First-principles data

Task: estimate the PET-MAD-S 1.6 (machine-learned potential) result for rhombohedral CdAgCa4Li2 (space group No. 166).
Answer: K0 27 GPa

Task: estimate the GGA-PBE result for fluorite-type Sn2Pt.
Answer: K0 92 GPa

Q: What does GFN1-xTB (tight binding) give for Bi5SbTe6 (space group P3m1)?
A: The K0 is 63 GPa.

Task: estimate the GGA-PBE result for trigonal Al2GaScO6 (space group No. 164).
Answer: K0 196 GPa

Task: estimate the MACE-MPA-0 (machine-learned potential) result for rhombohedral SnPbSc2O6 (space group No. 148).
Answer: K0 128 GPa

Q: What does PBEsol+D3(BJ) give for zinc-blende MgSe (space group No. 216)?
A: The K0 is 51 GPa.
In the lab, MgSe (Fm-3m) shows a bulk modulus of 62.8 GPa (powder, energy-dispersive X-ray diffraction under pressure).

Q: What does PET-OMat-S (machine-learned potential) give for Li2InPb (space group Fm-3m)?
A: The K0 is 29 GPa.

Q: What does SevenNet-l3i5 (machine-learned potential) give for cubic PbHfSr2O6 (space group No. 225)?
A: The K0 is 132 GPa.

Q: What does LDA give for tetragonal Al2CuNi (space group No. 123)?
A: The K0 is 165 GPa.

Q: What does MACE-MPA-0 (machine-learned potential) give for tetragonal AlPtCoTi (space group No. 99)?
A: The K0 is 185 GPa.

Q: What does PET-OMAD-S (machine-learned potential) give for hexagonal ZnBe5 (space group No. 191)?
A: The K0 is 105 GPa.

Task: estimate the MACE-MPA-0 (machine-learned potential) result for Hf4ZrC4N (space group R3m).
Answer: K0 280 GPa

Task: estimate the MACE-MPA-0 (machine-learned potential) result for monoclinic ordered Sc0.125Ga0.375Al0.5N (space group No. 8).
Answer: K0 166 GPa

Q: What does GGA-PBEsol give for trigonal GaScCu2O4 (space group No. 164) (remark: doubtful)?
A: The K0 is 154 GPa.

Q: What does LDA give for NaInI4 (space group P3m1)?
A: The K0 is 25 GPa.

Q: What does LDA give for rhombohedral AlYO3 (space group No. 148)?
A: The K0 is 190 GPa.
Measurements on AlYO3 (GdFeO3-type perovskite, Pnma) find a bulk modulus of 192 GPa (isothermal, from high-pressure compression).